DFT results

* AlBiCu (P6₃mc, no. 186): vdW-DF3-opt2 average DOS within approximately ±0.2 eV of the Fermi level 0.431 states/eV per atom
* CGaLuO (R3̄m, no. 166): HSE06 minimum optical phonon frequency ω_min at the Γ point (imaginary modes negative) 69.37 cm⁻¹
* In2GaAl2P5 (I-4m2): GFN1-xTB (tight binding) B_0 71 GPa
* InNi₂Pt₃ (P4/mmm, no. 123): PBEsol B_0 218 GPa
* PdPtSe₄ (C2/m, no. 12), (100) in-plane biaxial strain of +0.75%: r2SCAN+D3(BJ) longest Pt bond length in the first coordination shell 2.520 Å, out-of-plane strain ε_⊥ for the (100) orientation -1.169 %
* Ba2CaZn3O3S3 (R3): r2SCAN lattice constant a 6.813 Å, unit-cell parameter c 17.77 Å, crystallographic density D_x 4.569 g/cc, mean nearest-neighbour (NN) spacing 2.153 Å, smallest first-neighbour distance of barium 2.521 Å, longest Ba bond length in the first coordination shell 2.532 Å
* AlGa2PAs2 (I-4m2): PET-OMat-S+D3(BJ) (machine-learned potential) volume per atom 21.9 Å^3/atom
* GaN₄Sc₂Y (Cmmm, no. 65), under biaxial strain of -2.4% in the (001) plane, other dimensions fixed: HSE06 calculated E_g 1.39 eV
* Mg4BiSbAs2O12 (Amm2): LDA (remark: doubtful: it includes the strain energy of another functional's geometry) E_f -2.24 eV/atom
* Cu₄IrMg₂Pt (I4/mmm, no. 139): r2SCAN (remark: without LO-TO splitting) highest optical phonon frequency at Γ 333 cm⁻¹
* Cl₄RbSTa (C2, no. 5), (010) in-plane biaxial strain of +1%: r2SCAN minimum optical phonon frequency ω_min at the Γ point (imaginary modes negative) 41.57 cm⁻¹, mean electronic dielectric constant ε_∞ 3.208, long-wavelength refractive index n_∞ averaged over polarisation directions 1.791
* Al₄NiPt₂Rh (Cmmm, no. 65): MS-B86bl average DOS within approximately ±0.2 eV of the Fermi level 0.400 states/eV per atom
* Ti2SnS5Te (P1): rVV10 calculated E_g 0.00 eV
* ordered Sn₀.₆Ge₀.₄ (Imm2, no. 44), P = 1 GPa: GFN1-xTB (tight binding) volume per atom 29.0 Å^3/atom
* Pd₃Zn (Pm3̄m, no. 221), (001) in-plane biaxial strain of +1.5%: r2SCAN minimum optical phonon frequency ω_min at the Γ point (imaginary modes negative) 121.8 cm⁻¹
* ZnCd2S3 (Cmc21): r2SCAN (remark: without LO-TO splitting) highest optical phonon frequency at Γ 315 cm⁻¹
* As₃ScTe₆ (R3m, no. 160): rVV10 m_h* (harmonic average over directions) 0.217 mₑ, G_Hill 22.38 GPa, Hill Young's modulus E_H 56.27 GPa, C11 79.46 GPa, C12 23.22 GPa
* AgAlLaSr (F4̄3m, no. 216): PBEsol calculated E_g 0.00 eV
* GaKTe₂ (I4̄2d, no. 122): PBEsol E_f -0.63 eV/atom
* BiCuSn (F4̄3m, no. 216): r2SCAN volume per atom 24.3 Å^3/atom
* monoclinic CaGe₂O₅, -3% [010] uniaxial strain: r2SCAN longest Ge bond length in the first coordination shell 1.946 Å, average strain perpendicular to the loading direction 0.920 %
* L12 Pd₃Pt (Pm3̄m, no. 221), (001) in-plane biaxial strain of -3%: optB86b-vdW (remark: doubtful) avg. Fermi velocity v_F 2.599 10⁵ m/s
* MoTe₂ (P6̄m2, no. 187): rVV10 (remark: without LO-TO splitting) highest optical phonon frequency at Γ 270 cm⁻¹ [measured: MoTe2 (P63/mmc): highest zone-centre phonon = 290 cm⁻¹ (micro-Raman)]
* CuF₂O₂Sr₂ (I4/mmm, no. 139): PBEsol minimum optical phonon frequency ω_min at the Γ point (imaginary modes negative) 121.8 cm⁻¹
* AsBeNa (P4/nmm, no. 129): rSCAN (remark: doubtful) electron effective mass m* 0.47 mₑ
* ordered Cs₁.₅K₀.₅AuP (Pm, no. 6): PBEsol volume per atom 32.1 Å^3/atom
* AgCuF6 (R-3), +2.4% biaxial strain in the (11-20) plane: HSE06 maximum spin magnetic moment on a single atom 1.241 Bohr magnetons, mean in-plane stress (negative in compression) 2.333 GPa
* MgIn2GeN4 (I-42m): HSE06 calculated lowest direct band-gap energy E_dir 1.956 eV
* AlBa₂Ge (R3m, no. 160): PBEsol B_0 20 GPa
* HfS (P63mc): LDA ΔE (vs. P6̄m2 phase) 610.0 meV atom⁻¹
* BiIn₂Pt₄SbTi₄ (I4̄, no. 82), +4.5% [110] uniaxial strain: HSE06 calculated lowest direct band-gap energy E_dir 1.038 eV
* LaNaOTe (P4/nmm, no. 129): PBEsol B_0 54 GPa